DFT results

Formula	Symmetry	Method	Remark	Enthalpy of formation [eV atom⁻¹]	experiment
HfZr3Pt4Pd8	I4/mmm, no. 139	PET-OMAD-S (machine-learned potential)	-	-0.95	-
LiAgHgBr4	I-4, no. 82	r²SCAN+SOC	-	-0.95	-
sodium iodate	Pnma, no. 62	DFT (PBEsol)	-	-1.01	formation enthalpy = -481.8 kJ/mol (298.15 K, National Bureau of Standards evaluation of thermochemical measurements)
Ga2Te5	C2/m	PET-OMAD-S+D3(BJ) (machine-learned potential)	-	-0.18	-
Ba5SrSO5	Cm	r²SCAN+D3(BJ)-ATM	-	-2.72	-
SrCuSn2	Cmcm, no. 63	SOGGA	doubtful: it includes the strain energy of another functional's geometry	-0.48	-
W3SiO8	C222	DFT (PBEsol)	-	-1.99	-
ScSeS	C2/m, no. 12	r²SCAN+SOC	doubtful: it includes the strain energy of another functional's geometry	-1.73	-
Hf4ZrSe10	C2/m, no. 12	PET-OMAD-S+D3(BJ) (machine-learned potential)	-	-1.31	-
Ni2CuAl2	P3m1, no. 156	HSE06 hybrid DFT	doubtful: it includes the strain energy of another functional's geometry	-0.35	-
Au5Zn2	C2/c	r²SCAN+D3(BJ)-ATM	doubtful: it includes the strain energy of another functional's geometry	-0.14	-
Sn2Ge6Se3Te5	Pm, no. 6	DFT-LDA	doubtful: it includes the strain energy of another functional's geometry	-0.13	-
Mg2InN	P63/mmc	MS-B86bl	doubtful: it includes the strain energy of another functional's geometry	-0.41	-
WZnAl2	I-4m2, no. 119	r2SCAN meta-GGA	-	-0.12	-
calcium hafnium oxide	R-3, no. 148	DFT-LDA	doubtful: it includes the strain energy of another functional's geometry	-3.79	CaHfO3 (Pnma): formation enthalpy = -3.755 eV/atom (298 K)
ZrSn3O8	Immm, no. 71	DFT (PBEsol)	-	-2.18	-